Computed values

ordered GaTe0.5Se0.5 in C2/m, no. 12, atomically thin sheet, 1 ML by LDA → computed band gap 1.38 eV; vs expt.: GaTe0.5Se0.5 (alloy, monoclinic, C2/m): band gap 1.8 eV (nanostructure, photoluminescence)
PdWP2 in P63/mmc by r2SCAN+SOC → computed band gap 0.00 eV
AgMgSr6 in I4/mmm, no. 139, (100) surface, 5.7 Å slab by BLYP → computed band gap 0.00 eV
Pd5Pt4Zn in Pmmm, no. 47, (110) surface, 4.5 Å slab by PBEsol → computed band gap 0.00 eV
Al4CrRu5 in P4/mmm, no. 123, (101) surface, 11.6 Å slab by AM05 → computed band gap 0.00 eV
IrTe5 in C2/m, (010) surface, 4.1 Å film by r²SCAN → computed band gap 0.00 eV
α-lithium magnesium nitride in F-43m, no. 216, (110) surface, 5.3 Å slab by HSE06 → computed band gap 1.69 eV; vs expt.: bulk LiMgN (alloy, Fm-3m): band gap 3.3 eV
Co2Fe3Pd in P4/mmm, no. 123, (101) surface, 10.4 Å slab by r²SCAN → computed band gap 0.00 eV
Fe3NiPt2 in C2/m, no. 12, (100) surface, 19.2 Å slab by r²SCAN → computed band gap 0.00 eV
lacunar spinel GaSe8V4 in F-43m, no. 216 by PBEsol+DMFT → computed band gap 0.00 eV; vs expt.: band gap 0.17 eV (cubic lacunar spinel, single crystal, 300 K, infrared reflectivity)
Hf2Te, (100)-oriented film, with a thickness of about 8 Å by HSE06 → computed band gap 0.00 eV
CTaZr in C2/m, no. 12, (110) surface, 6.1 Å slab by HSE06 → computed band gap 0.00 eV
Ag5Sc6Sn, (001)-oriented film, thickness ≈ 7 Å, indexed as {110} in the underlying cubic cell, Cu substituted for the outermost Ag by r²SCAN → computed band gap 0.00 eV
SrGe (strontium monogermanide), (001)-oriented film, ca. 10 Å thick, outermost strontium exchanged for barium by r²SCAN → computed band gap 0.00 eV
ordered Mg0.25Cd0.5Zn0.25Te0.5S0.5 in Cmm2, no. 35 by HSE03 → computed band gap 1.48 eV
PdPtSb2 in P-3m1, no. 164, (10-10) surface, 7.1 Å slab by r2SCAN+SOC → computed band gap 0.00 eV
Sc2Se3 (scandium(III) selenide) in P21/m, no. 11, (010) surface, 13.3 Å slab by HISS → computed band gap 2.45 eV; vs expt.: bulk Sc2Se3 (Fddd): band gap 2.13 eV
B2PbSe4 in I422, no. 97, (100) surface, 3.7 Å slab by GW (G0W0@r2SCAN) → computed band gap 2.00 eV
Bi2Li4Sr in R-3m, no. 166, (11-20) surface, 4.8 Å slab by HSE06 → computed band gap 1.15 eV
Zn3SSeTe in Imm2, (100) surface, 10.1 Å film by PBEsol → computed band gap 1.50 eV
Ba3CaTe2Se2 in Cmmm by PBEsol → computed band gap 1.49 eV
ScIn4N5 in Cm by HISS → computed band gap 2.07 eV
In5Sn6 in C2/m, no. 12, (110) surface, 10.8 Å slab by LDA → computed band gap 0.00 eV
SrTeO4 (strontium tellurate) in P2/c, no. 13 by HSE06 → computed band gap 3.90 eV